First-principles data

LaEuN2 [R-3m] | r²SCAN+rVV10 | volume 17.2 Å³ per atom
Sc5Ga2Sb [I4/mcm] | r2SCAN meta-GGA | volume 21.5 Å³ per atom
Ba₂CdSe₃ [Pnma, no. 62] | r²SCAN+rVV10 | volume 31.1 Å³ per atom [observed: volume 30.79 Å³/atom (diffraction)]
Rh₃Ti₄ [I4/mmm, no. 139] | r2SCAN meta-GGA | volume 15.0 Å³ per atom